## La$_{2}$PtAuAl$_{6}$ [Cm, #8]
PBEsol results
calculated band gap: 0.00 eV

## YAl$_{2}$BN$_{4}$ [Pm, #6]
PBE results
mass density: 3.531 g/cm^3
avg. NN distance r$_{NN}$: 1.717 angstrom
a-axis length: 5.479 angstrom
lattice parameter b: 3.377 angstrom
length of lattice vector c: 5.641 angstrom
conventional unit cell angle β: 109.1 °

## PdPb$_{2}$ [I4/mcm, #140], biaxial ε$_{∥}$ = +3%, (001) plane
PBE results
volume per atom: 25.2 Å³/atom
measured: unstrained PdPb2 (I4/mcm): volume 22.95 Å³/atom (diffraction)

## Sc$_{2}$Ti$_{2}$Se$_{7}$ [C2/m, #12]
PBEsol results
volume per atom: 26.4 Å³/atom

## Co2PdNiGe4 [Pm], +1.5% biaxial strain in the (001) plane, other dimensions held
PBEsol results
avg. NN distance r$_{NN}$: 2.360 angstrom
shortest Co–neighbor distance in the first coordination shell: 2.286 angstrom
longest Co–neighbour distance in the first coordination sphere: 2.884 angstrom

## RuCuAl4 [Cmmm], -1.5% biaxial strain in the (100) plane
LDA+SOC results
near-Fermi-level density of states (DOS, window half-width ≈ 0.2 eV): 0.315 states/eV per atom

## Zr3Ti2NiSb3 [P63/mcm]
PBE results
a-axis length: 8.480 angstrom
length of lattice vector c: 5.655 angstrom

## Ag$_{2}$Cu$_{3}$Al$_{5}$ [C2/m, #12], strained +4.5% in shear between [001] and [010]
PBEsol results
calculated band gap: 0.00 eV

## Pb$_{2}$Si$_{3}$C$_{3}$Sn$_{2}$ [R3m, #160], at 12 gigapascals
LDA results
volume per atom: 15.8 Å³/atom

## BaCaHf$_{2}$O$_{6}$ [P4mm, #99]
SCAN results
calculated minimum vertical band gap: 4.289 eV

## ordered Sn$_{0.75}$Si$_{0.25}$C [P$\bar{4}$3m, #215], biaxial ε$_{∥}$ = +0.75%, (001) plane
PET-OMAD-S (machine-learned potential) results
volume per atom: 14.4 Å³/atom

## Ba$_{3}$Ti$_{2}$SnO$_{9}$ [P4/mmm, #123], biaxial ε$_{∥}$ = +2.4%, (100) plane
rigid-ion Morse (force field) results
volume per atom: 13.6 Å³/atom

## wurtzite Si$_{0.5}$Ge$_{0.5}$
PBE results
bulk modulus B: 74 GPa

## ScCu2InO4 [C2/m], +2.4% biaxial strain in the (100) plane
PBEsol results
energy difference ΔE with respect to the unstrained lattice: 8.218 meV per atom
⟨σ$_{∥}$⟩ (tension positive): 4.285 GPa

## Tl$_{2}$MnSiO$_{5}$ [P4/nmm, #129]
PBE+U results
volume per atom: 14.6 Å³/atom

## RuCrN$_{2}$ [P3m1, #156]
PBEsol results
remark: doubtful: it includes the strain energy of another functional's geometry
heat of formation: -0.17 eV atom⁻¹